First-principles data

Nb<sub>2</sub>P<sub>5</sub> [Pnma] by GGA-PBE → lattice constant a 16.82 Å, unit-cell parameter b 3.357 Å, unit-cell edge length c 7.934 Å, ρ<sub>calc</sub> 5.051 g/cm3, average nearest-neighbor distance 2.410 Å, minimum distance from Nb to its nearest neighbors 2.503 Å [experimental value: a = 16.727, b = 3.345, c = 7.909 Å (orthorhombic high-pressure phase, quenched, single crystal, 150 K, Pnma setting, single-crystal X-ray diffraction, on the paper's own axes)]
beta-SiC, under biaxial strain of -3% in the (111) plane by GGA-PBE → lattice constant a 4.300 Å, ρ<sub>calc</sub> 3.352 g/cm3, average nearest-neighbor distance 1.854 Å, minimum distance from C to its nearest neighbors 1.854 Å, longest C–neighbour distance in the first coordination sphere 1.888 Å, ε<sub>zz</sub> (z normal to the (111) plane) 0.635 % [experimental value: unstrained SiC (F-43m): density 3.18 g/cm³ (whiskers, mostly beta); unstrained SiC (fcc, F-43m): a = 4.35 Å]
PtCo<sub>3</sub>Ge<sub>2</sub>Si<sub>2</sub> [Pm] by r²SCAN → lattice constant a 5.289 Å, unit-cell parameter b 3.273 Å, unit-cell edge length c 6.025 Å, ρ<sub>calc</sub> 9.127 g/cm3, average nearest-neighbor distance 2.320 Å, conventional unit-cell parameter β 90.09 deg
Sc<sub>2</sub>InAl<sub>2</sub>N<sub>5</sub> [Imm2], Imm2 ordered phase, 68% dissimilar pairs by r²SCAN → lattice constant a 3.076 Å, unit-cell parameter b 4.436 Å, unit-cell edge length c 15.44 Å, ρ<sub>calc</sub> 5.184 g/cm3, average nearest-neighbor distance 2.124 Å
Li<sub>2</sub>ScTaS<sub>4</sub> [P2/m], +3% uniaxial deformation along [010] by GGA-PBE → lattice constant a 6.091 Å, unit-cell parameter b 3.600 Å, unit-cell edge length c 6.275 Å, ρ<sub>calc</sub> 4.441 g/cm3, average nearest-neighbor distance 2.548 Å, minimum distance from Li to its nearest neighbors 2.557 Å
Sc<sub>3</sub>In<sub>2</sub>AlN<sub>6</sub> [P3m1] by GGA-PBEsol → lattice constant a 3.163 Å, unit-cell edge length c 15.47 Å, ρ<sub>calc</sub> 5.889 g/cm3, average nearest-neighbor distance 2.218 Å, minimum distance from N to its nearest neighbors 2.126 Å, longest N–neighbour distance in the first coordination sphere 2.320 Å
SnSi<sub>4</sub>C<sub>2</sub>Ge<sub>3</sub> [R3m] by rev-vdW-DF2 → lattice constant a 3.296 Å, unit-cell edge length c 55.07 Å, ρ<sub>calc</sub> 4.549 g/cm3, average nearest-neighbor distance 2.153 Å
In<sub>3</sub>Ga<sub>2</sub>P<sub>3</sub>As<sub>2</sub> [R3m] by GGA-PBEsol → lattice constant a 4.092 Å, unit-cell edge length c 50.30 Å, ρ<sub>calc</sub> 4.962 g/cm3, average nearest-neighbor distance 2.488 Å, minimum distance from In to its nearest neighbors 2.524 Å, longest In–neighbour distance in the first coordination sphere 2.568 Å
Sc<sub>3</sub>YB<sub>2</sub>N<sub>6</sub> [Cm] by GGA-PBEsol → lattice constant a 12.18 Å, unit-cell parameter b 3.634 Å, unit-cell edge length c 8.032 Å, ρ<sub>calc</sub> 3.154 g/cm3, average nearest-neighbor distance 1.686 Å, conventional unit-cell parameter β 102.6 deg
SrHfZn2 [P4/mmm], -2% uniaxial strain along [001] by GGA-PBE → lattice constant a 3.505 Å, unit-cell edge length c 7.302 Å, ρ<sub>calc</sub> 7.347 g/cm3, average nearest-neighbor distance 2.979 Å, minimum distance from Zn to its nearest neighbors 2.864 Å, longest Zn–neighbour distance in the first coordination sphere 2.873 Å
Pb<sub>2</sub>BiTaO<sub>6</sub> [Amm2], under biaxial strain of +2.4% in the (001) plane by GGA-PBE → lattice constant a 8.305 Å, unit-cell parameter b 6.547 Å, unit-cell edge length c 6.596 Å, ρ<sub>calc</sub> 8.338 g/cm3, average nearest-neighbor distance 2.094 Å, minimum distance from Ta to its nearest neighbors 1.846 Å
TiIrO4 [Cmmm] by GGA-PBE → lattice constant a 6.473 Å, unit-cell parameter b 6.519 Å, unit-cell edge length c 3.086 Å, ρ<sub>calc</sub> 7.755 g/cm3, average nearest-neighbor distance 1.988 Å, minimum distance from O to its nearest neighbors 1.986 Å
CuAlTi<sub>2</sub>O<sub>6</sub> [R3] by r²SCAN → lattice constant a 5.014 Å, unit-cell edge length c 13.47 Å, ρ<sub>calc</sub> 4.794 g/cm3, average nearest-neighbor distance 1.898 Å, minimum distance from Al to its nearest neighbors 1.891 Å, longest Al–neighbour distance in the first coordination sphere 1.969 Å
Zr<sub>2</sub>O<sub>3</sub>S [Pmm2] by GGA-PBE → lattice constant a 3.957 Å, unit-cell parameter b 7.246 Å, unit-cell edge length c 7.094 Å, ρ<sub>calc</sub> 4.287 g/cm3, average nearest-neighbor distance 2.102 Å, minimum distance from S to its nearest neighbors 2.577 Å
TiCr3Al2C2 [P3m1], +2.4% uniaxial strain along [11-20] by GGA-PBEsol → lattice constant a 2.874 Å, unit-cell edge length c 12.74 Å, ρ<sub>calc</sub> 5.066 g/cm3, average nearest-neighbor distance 2.130 Å, minimum distance from Al to its nearest neighbors 2.637 Å, longest Al–neighbour distance in the first coordination sphere 2.934 Å
Cu<sub>2</sub>InGaO<sub>4</sub> [P-6m2], -0.75% uniaxial deformation along [0001] by GGA-PBE → lattice constant a 3.196 Å, unit-cell edge length c 23.11 Å, ρ<sub>calc</sub> 6.102 g/cm3, average nearest-neighbor distance 1.915 Å, minimum distance from O to its nearest neighbors 1.846 Å, longest O–neighbour distance in the first coordination sphere 2.075 Å
cubic perovskite SrCoO<sub>3</sub> [Pm-3m], spin-polarized, FM by GGA-PBE → lattice constant a 3.838 Å, ρ<sub>calc</sub> 5.714 g/cm3, average nearest-neighbor distance 2.078 Å [experimental value: SrCoO3 (cubic perovskite, Pm-3m): a = 3.855 Å; SrCoO3 (perovskite, Pm-3m): density 5.605 g/cm³ (from unit-cell volume)]
NbPtS<sub>4</sub> [C2/m], P = 1 GPa by PBE+D3(BJ) → lattice constant a 12.23 Å, unit-cell parameter b 3.468 Å, unit-cell edge length c 5.933 Å, ρ<sub>calc</sub> 6.268 g/cm3, average nearest-neighbor distance 2.422 Å
ZrTiSi4 [Amm2] by GGA-PBEsol → lattice constant a 3.607 Å, unit-cell parameter b 3.593 Å, unit-cell edge length c 14.00 Å, ρ<sub>calc</sub> 4.601 g/cm3, average nearest-neighbor distance 2.527 Å, minimum distance from Si to its nearest neighbors 2.401 Å
NaBiHf2O6 [R3], at 4 GPa by LDA → lattice constant a 5.583 Å, unit-cell edge length c 13.88 Å, ρ<sub>calc</sub> 9.109 g/cm3, average nearest-neighbor distance 2.080 Å, mean bond length between the Hf site and its 6 nearest neighbours 2.053 Å
BaMnGe [P4/nmm], under biaxial strain of -1.6% in the (001) plane by GGA-PBE → lattice constant a 4.260 Å, unit-cell edge length c 9.706 Å, ρ<sub>calc</sub> 4.995 g/cm3, average nearest-neighbor distance 2.806 Å, minimum distance from Mn to its nearest neighbors 2.542 Å, longest Mn–neighbour distance in the first coordination sphere 2.542 Å [experimental value: unstrained BaMnGe (P4/nmm): a = 4.5, c = 7.92 Å (diffraction)]
HgSiO<sub>3</sub> [C2/m] by GGA-PBE → lattice constant a 14.88 Å, unit-cell parameter b 2.840 Å, unit-cell edge length c 5.949 Å, ρ<sub>calc</sub> 7.516 g/cm3, average nearest-neighbor distance 1.848 Å, conventional unit-cell parameter β 103.5 deg
InAlPSb [R3m] by GGA-PBE → lattice constant a 4.259 Å, unit-cell edge length c 21.30 Å, ρ<sub>calc</sub> 4.386 g/cm3, average nearest-neighbor distance 2.582 Å, minimum distance from P to its nearest neighbors 2.539 Å, longest P–neighbour distance in the first coordination sphere 2.575 Å
MnFeNi [I4mm], +1.5% biaxial strain in the (001) plane by GGA-PBEsol → lattice constant a 2.468 Å, unit-cell edge length c 10.18 Å, ρ<sub>calc</sub> 9.075 g/cm3, average nearest-neighbor distance 2.383 Å, minimum distance from Ni to its nearest neighbors 2.468 Å, longest Ni–neighbour distance in the first coordination sphere 2.485 Å
CuCo<sub>2</sub>GaO<sub>4</sub> [C2/m], under biaxial strain of +2.4% in the (100) plane by LDA → lattice constant a 11.54 Å, unit-cell parameter b 2.839 Å, unit-cell edge length c 4.936 Å, ρ<sub>calc</sub> 6.528 g/cm3, average nearest-neighbor distance 1.889 Å, minimum distance from Co to its nearest neighbors 1.873 Å
LiLaVO<sub>4</sub> [P4/nmm], spin-polarized, FM by GGA-PBE → lattice constant a 3.797 Å, unit-cell edge length c 11.69 Å, ρ<sub>calc</sub> 5.141 g/cm3, average nearest-neighbor distance 2.027 Å
AlB2N3 [R32] by rVV10 → lattice constant a 4.717 Å, unit-cell edge length c 19.56 Å, ρ<sub>calc</sub> 2.396 g/cm3, average nearest-neighbor distance 1.536 Å
LaScO<sub>3</sub> [C2/m], P = 12 GPa by GGA-PBE → lattice constant a 12.82 Å, unit-cell parameter b 3.695 Å, unit-cell edge length c 6.237 Å, ρ<sub>calc</sub> 5.848 g/cm3, average nearest-neighbor distance 2.141 Å [experimental value: LaScO3 (perovskite, Pnma) at ambient pressure: density 5.786 g/cm³ (from unit-cell volume)]
Ba3ZrTi2O9 [P4mm], +0.5% uniaxial strain along [001] by r²SCAN → lattice constant a 4.075 Å, unit-cell edge length c 12.25 Å, ρ<sub>calc</sub> 6.063 g/cm3, average nearest-neighbor distance 2.158 Å, minimum distance from O to its nearest neighbors 1.876 Å, longest O–neighbour distance in the first coordination sphere 2.089 Å
Mg4SeTe3 [P3m1], -0.5% biaxial strain in the (0001) plane by LDA → lattice constant a 4.411 Å, unit-cell edge length c 14.46 Å, ρ<sub>calc</sub> 3.811 g/cm3, average nearest-neighbor distance 2.672 Å, minimum distance from Se to its nearest neighbors 2.543 Å, longest Se–neighbour distance in the first coordination sphere 2.626 Å
Ag<sub>9</sub>InSnBi [P3m1] by GGA-PBE → lattice constant a 6.080 Å, unit-cell edge length c 7.455 Å, ρ<sub>calc</sub> 9.832 g/cm3, average nearest-neighbor distance 2.990 Å, minimum distance from Sn to its nearest neighbors 3.002 Å, longest Sn–neighbour distance in the first coordination sphere 3.041 Å
AgTaP<sub>2</sub> [R-3m], P = 2.5 GPa by GGA-PBEsol → lattice constant a 3.110 Å, unit-cell edge length c 23.11 Å, ρ<sub>calc</sub> 9.023 g/cm3, average nearest-neighbor distance 2.572 Å, minimum distance from P to its nearest neighbors 2.509 Å, longest P–neighbour distance in the first coordination sphere 3.110 Å